DFT results

## In3GaS6 in R3, +1.5% uniaxial strain along [11-20]
GGA-PBE results
lattice parameter along the a axis: 6.541 angstrom
c-axis lattice parameter: 17.55 angstrom
calculated density: 4.595 g/cm3
nearest-neighbor distance averaged over all atoms: 2.523 angstrom
distance from gallium to the closest atom in its first coordination shell: 2.435 angstrom
maximum distance from Ga to its first-shell neighbors: 2.618 angstrom

## ordered W₀.₅Mo₀.₅O₃ in P2₁/m
GGA-PBEsol results
atomic volume: 14.0 Å³/atom

## AuCuGaLi in F4̄3m
vdW-DF-C09 results
density of states N(E) averaged over approximately E_F ± 0.2 eV: 0.258 states/eV per atom
mean carrier speed at the Fermi energy: 11.80 10⁵ m/s

## Ru₃Si₃VZr₂ in Amm2, biaxial ε_∥ = +1.2%, (001) plane
MACE-MPA-0 (machine-learned potential) results
atomic volume: 15.5 Å³/atom

## Mg₂ScTa in Pmm2, +2% biaxial strain in (001), no Poisson relaxation
GGA-PBEsol results
density of states N(E) averaged over approximately E_F ± 0.2 eV: 0.972 states/eV per atom
strain energy: 7.412 meV atom⁻¹
average in-plane normal stress (+ tensile, − compressive): 2.988 GPa

## pyrochlore lutetium titanate, biaxial ε_∥ = -3%, (001) plane
MACE-MPA-0 (machine-learned potential) results
strain energy: 27.05 meV atom⁻¹
average in-plane normal stress (+ tensile, − compressive): -13.03 GPa

## HgBr2, sheet
DFT-LDA results
remark: doubtful
hole conductivity effective mass (directional harmonic mean): 1.081 m_e

## Cu₂Se (copper(I) selenide) in Pn3̄m
GGA-PBEsol results
remark: doubtful
effective mass of electrons: 0.35 m_e

## CCrN₂W₂ in Imm2
GGA-PBEsol results
remark: not the ground state
calculated density: 13.13 g/cm3
nearest-neighbor distance averaged over all atoms: 2.069 angstrom
lattice parameter along the a axis: 2.966 angstrom
lattice constant b: 4.206 angstrom
c-axis lattice parameter: 9.321 angstrom
mean distance between the tungsten site and the 6 closest atoms: 2.173 angstrom

## orthorhombic lanthanum scandate in Pnma, biaxial ε_∥ = +2%, (001) plane
HSEsol results
calculated band gap E_g: 5.80 eV
expt.: unstrained LaScO3 (Pnma): band gap = 6.0 eV (onset of optical conductivity)

## HfO₄Sn in P2₁/m, P21/m ordering, 60% unlike pairs
GGA-PBE results
calculated band gap E_g: 3.00 eV

## N₂OSiZr in Cc
r2SCAN meta-GGA results
atomic volume: 15.4 Å³/atom

## CdFe2O4 in I41/amd
HSE06 hybrid DFT results
calculated minimum vertical band gap: 2.987 eV
maximum atom-resolved spin moment: 4.213 μB
expt.: CdFe2O4 (alloy, Fd-3m): smallest direct gap = 2.1 eV (film, 130 nm, optical absorption)

## NbO₄W in P4̄2₁m
GGA-PBE results
atomic volume: 11.7 Å³/atom

## O₄RuW in Cmmm, biaxial ε_∥ = -2.25%, (100) plane
GGA-PBEsol results
atomic volume: 10.3 Å³/atom

## AlGa₂InO₆ in P3̄m1, biaxial ε_∥ = -0.5%, (0001) plane
PBEsol+D3 results
calculated minimum vertical band gap: 2.211 eV

## Ga₃NO₃ in P6₃/m, biaxial ε_∥ = -2.4%, (101̄0) plane
PET-MAD-S 1.6 (machine-learned potential) results
strain energy: 10.24 meV atom⁻¹
average in-plane normal stress (+ tensile, − compressive): -5.345 GPa

## ordered Zr₀.₄Ti₀.₆N in R3̄m, [11̄00] axis strained uniaxially by -2%
GGA-PBE results
atomic volume: 10.5 Å³/atom

## PtAgCu3 in Cm, +2.25% shear strain between [010] and [001]
GGA-PBE results
density of states N(E) averaged over approximately E_F ± 0.2 eV: 0.337 states/eV per atom
strain energy: 1.084 meV atom⁻¹
shear stress: 1.130 GPa

## O₅TiW in I4mm, under an applied pressure of 6 GPa
PET-MAD-S 1.6 (machine-learned potential) results
atomic volume: 16.4 Å³/atom

## TaWMoP3 in R3
GGA-PBEsol results
atomic volume: 14.6 Å³/atom

## Co₆Ge₃Si₃Zr in P6̄m2, under an applied pressure of 1.5 GPa
r2SCAN meta-GGA results
lattice parameter along the a axis: 4.930 angstrom
c-axis lattice parameter: 7.589 angstrom
calculated density: 7.766 g/cm3
nearest-neighbor distance averaged over all atoms: 2.373 angstrom
distance from zirconium to the closest atom in its first coordination shell: 2.607 angstrom
maximum distance from Zr to its first-shell neighbors: 3.135 angstrom

## AlBiO₃ in P6₃/mmc
SevenNet-l3i5 (machine-learned potential) results
atomic volume: 13.1 Å³/atom

## HfNa₂O₄Zn in C2/m, +1.2% [010]/[100] shear strain
GGA-PBEsol results
lowest Γ-point phonon frequency excluding acoustic modes (imaginary reported as negative): 102.8 cm⁻¹

## AsCd₂I in P3m1
AM05 results
lowest Γ-point phonon frequency excluding acoustic modes (imaginary reported as negative): 34.59 cm⁻¹

## NaNbO₃ (sodium niobate) in Pnma
GGA-PBEsol results
lowest Γ-point phonon frequency excluding acoustic modes (imaginary reported as negative): -154.8 cm⁻¹
orientationally averaged electronic relative permittivity ε_r,∞: 6.282
n_avg (long-wavelength limit, mean over directions): 2.506

## NiRu in P4/mmm, [100] axis strained uniaxially by +1.5%
DFT-LDA results
remark: without LO-TO splitting
highest-frequency Γ mode without LO–TO splitting: 248 cm⁻¹

## AlBiGaSb in Pmm2
SevenNet-0 (machine-learned potential) results
shear modulus (VRH average): 13.52 GPa
Hill-averaged Young's modulus: 36.49 GPa
isotropic Poisson ratio (VRH): 0.349
longitudinal wave speed c_L in a polycrystal: 3.237 km s⁻¹
shear sound speed (polycrystalline): 1.558 km s⁻¹
θ_D^el: 164.5 K

## FeI₆V, ultrathin sheet
GGA-PBEsol results
remark: doubtful
nearest-neighbor distance averaged over all atoms: 2.703 angstrom
vertical distance between the top and bottom atoms: 3.130 angstrom
lattice parameter along the a axis: 6.851 angstrom
mean distance between the iodine site and the 2 closest atoms: 2.715 angstrom

## LuO₈Si₂Ta in I4̄, biaxial ε_∥ = +1.2%, (001) plane
GGA-PBE results
lattice parameter along the a axis: 4.800 angstrom
c-axis lattice parameter: 10.49 angstrom
calculated density: 7.421 g/cm3
nearest-neighbor distance averaged over all atoms: 1.755 angstrom
distance from oxygen to the closest atom in its first coordination shell: 1.672 angstrom
maximum distance from O to its first-shell neighbors: 1.679 angstrom

## Br₆RuSb in P3̄1m, using the RuIrBr₆ cell parameters
DFT-LDA results
calculated band gap E_g: 0.00 eV

## Au₂BaCaSi₂ in Pmm2, -4.5% strain along [001], no Poisson relaxation
GGA-PBEsol results
density of states N(E) averaged over approximately E_F ± 0.2 eV: 0.559 states/eV per atom
uniaxial stress (tension positive): -6.606 GPa